First-principles data

1. orthorhombic Ga2AlP3 in Imm2, no. 44: PET-OMat-S (machine-learned potential) (remark: without LO-TO splitting) highest zone-center phonon 425 cm⁻¹
2. trigonal InGa3Te2Se2 in P3m1, no. 156, -2% uniaxial deformation along [0001]: PBE+D3(BJ) (remark: without LO-TO splitting) highest zone-center phonon 283 cm⁻¹
3. zinc blende ZnSe in F-43m, no. 216, (001) biaxial strain, ε∥ = +3%, ε⊥ = 0: Stillinger-Weber (force field) (remark: without LO-TO splitting) highest zone-center phonon 322 cm⁻¹; vs expt.: unstrained ZnSe (zinc blende, F-43m): highest zone-centre phonon = 205 cm⁻¹ (powder, 300 K, Raman scattering)
4. AgCu3O2 in R-3m, at 8 GPa: PBEsol (remark: without LO-TO splitting) highest zone-center phonon 676 cm⁻¹
5. monoclinic LiAg3Rh2O6 in C2/m, no. 12: MACE-MPA-0 (machine-learned potential) (remark: without LO-TO splitting) highest zone-center phonon 525 cm⁻¹
6. cubic Sr2HfGeO6 in Fm-3m, no. 225: PBEsol+U (remark: without LO-TO splitting) highest zone-center phonon 836 cm⁻¹
7. cubic zinc sulfide, (111) biaxial strain, ε∥ = +2%, ε⊥ = 0: Stillinger-Weber (force field) (remark: without LO-TO splitting) highest zone-center phonon 457 cm⁻¹; vs expt.: unstrained ZnS (F-43m): highest zone-centre phonon = 278 cm⁻¹ (at 16 K, by Raman scattering)
8. MgCd2O3 in P-3m1, -2% biaxial strain in the (0001) plane: PBE (remark: without LO-TO splitting) highest zone-center phonon 497 cm⁻¹